Computed values

| Formula | Symmetry | System | Functional | Result | expt. |
|---|---|---|---|---|---|
| triclinic Ge$_{11}$Si | P1, No. 1 | neutral antisite silicon on the germanium sublattice (SiGe) (site 3 of 11), supercell of 36 atoms | HSE06 | calculated width of the largest electronic gap close to E$_{F}$ 0.851 eV; calculated electronic gap between occupied and empty levels 0.851 eV | - |
| tetragonal BaLaAlO$_{4}$ | I4mm, No. 107 | neutral barium vacancy (VBa), relative to the pure elements, supercell of 35 atoms | MACE-MPA-0+D3(BJ) (machine-learned potential) | ΔE$_{f}$ 7.14 eV | - |
| L10 CoPd | - | - | PBE | net magnetization 1.13 μB per atom | CoPd (alloy, Fm-3m): saturation moment per atom 1.165 μB (magnetic induction) |
| C40 NbSi2 | P6222 | (0001) surface, 4.4 Å film | PET-OMAD-S (machine-learned potential) | γ$_{surf}$ 2.11 J m⁻² | - |